Li7TaO6 (space group R3), In substituting for Li (site 1 of 3), 1 in 14 by HSE (remark: doubtful) => calculated maximum bandgap in the neighbourhood of the Fermi energy 2.953 eV
rhombohedral La3Mn2Sb3O14 (space group R-3m), Al-for-Mn substitution (8-fold site), sublattice concentration 1/4 by HSE (remark: doubtful: the moment doesn't fit the electron count, so bands are partly filled on this k-mesh) => calculated maximum bandgap in the neighbourhood of the Fermi energy 2.009 eV, calculated energy separation between the highest filled and lowest empty states 0.000 eV, total spin moment ms of the cell 15 μB, largest atomic spin magnetic moment 4.454 μB
trigonal HgTe (space group P3221) by PBEsol+D3 => calculated maximum bandgap in the neighbourhood of the Fermi energy 0.205 eV, calculated energy separation between the highest filled and lowest empty states 0.205 eV [experiment: HgTe (zincblende, F-43m): band gap 0.0 eV (298 K, zero-gap, direct)]
CaV2O5 (space group Pmmn), Nb substituting for V, 12.5% Nb by HSE (remark: not the ground state; doubtful) => calculated maximum bandgap in the neighbourhood of the Fermi energy 2.613 eV
MgZn2S3 (space group Cmc21) by HSE => calculated maximum bandgap in the neighbourhood of the Fermi energy 3.831 eV, calculated energy separation between the highest filled and lowest empty states 3.831 eV
tetragonal CaCu2SiS4 (space group I-42m) by r²SCAN => calculated maximum bandgap in the neighbourhood of the Fermi energy 2.113 eV, calculated energy separation between the highest filled and lowest empty states 2.113 eV
monoclinic GdNbO4 (space group C2/c), C-for-O substitution (3-fold site), sublattice concentration 1/16 by HSE (remark: doubtful: a label or description may not fit the structure that was computed) => calculated maximum bandgap in the neighbourhood of the Fermi energy 2.283 eV, calculated energy separation between the highest filled and lowest empty states 2.283 eV [experiment: undoped GdNbO4 (monoclinic fergusonite, C2/c): band gap 4.93 eV (powder, UV-vis diffuse reflectance)]
monoclinic HfMnO4 (space group P2/c), neutral vacant Mn site, 24-atom supercell by DD-r²SCANH (remark: not the ground state; doubtful) => calculated maximum bandgap in the neighbourhood of the Fermi energy 0.923 eV, calculated energy separation between the highest filled and lowest empty states 0.587 eV, total spin moment ms of the cell 5 μB, largest atomic spin magnetic moment 2.642 μB